Simulation summary

formula; space group; system; method; remark; highest Γ-point phonon frequency [cm-1]; measured
AgO4I; I-42m; -; revPBE+D3(BJ); without LO-TO splitting; 695; -
zirconium disulfide (ZrS2); -; 2D sheet, uniaxial Δa/a_0 = -0.75%, with a the shortest lattice vector; WC; without LO-TO splitting; 347; -
Ba2CaMoO6; Fm-3m; -; DFT-PBE; without LO-TO splitting; 776; highest zone-centre phonon = 802 cm⁻¹ (powder, Raman)
3R-molybdenum disulfide; -; +1.5% [0001]/[11-20] shear strain; PBE+D3(BJ); without LO-TO splitting; 463; unstrained MoS2 (P63/mmc): highest zone-centre phonon = 470 cm⁻¹ (300 K, infrared reflectivity)
GeBi4Te7; P-3m1; under an applied pressure of 4 GPa; GFN1-xTB (tight binding); without LO-TO splitting; 203; -
ordered W0.5Mo0.5S2; -; 2D sheet, biaxial strain ε_∥ = +1%; GFN1-xTB (tight binding); without LO-TO splitting; 427; -
2H-tungsten diselenide; -; +2% biaxial strain parallel to (0001), zero out-of-plane strain; GFN1-xTB (tight binding); without LO-TO splitting; 302; unstrained WSe2 (P63/mmc): highest zone-centre phonon = 310 cm⁻¹ (resonant Raman scattering)
MgCuF4; Cmmm; -; PET-OMat-S (machine-learned potential); without LO-TO splitting; 501; -
GaS; -; sheet, on the lattice of GaSe; CHGNet 0.3.0+D3(BJ) (machine-learned potential); without LO-TO splitting; 235; -
LuTlPI; R3m; -3.6% biaxial strain in the (0001) plane; PBE+D3(BJ); without LO-TO splitting; 285; -
ZrHf2SSe5; P3m1; under uniaxial strain of +1% in the [0001] direction; r2SCAN+rVV10; without LO-TO splitting; 303; -
SnMoS4; Imma; -; MACE-MPA-0 (machine-learned potential); without LO-TO splitting; 311; -
sodium hydroxide (NaOH); P2_1/m; -; PBE+D3(BJ); without LO-TO splitting; 3688; -
GeBi2Te4; -; 2D sheet; DFT (r2SCAN); without LO-TO splitting; 180; -
ordered ZnS0.5Se0.5; P6_3mc; -; PET-MAD-S 1.6 (machine-learned potential); without LO-TO splitting; 322; -
B2 PtAl; Pm-3m; -0.75% biaxial strain in the (001) plane; MEAM (force field); without LO-TO splitting; 355; -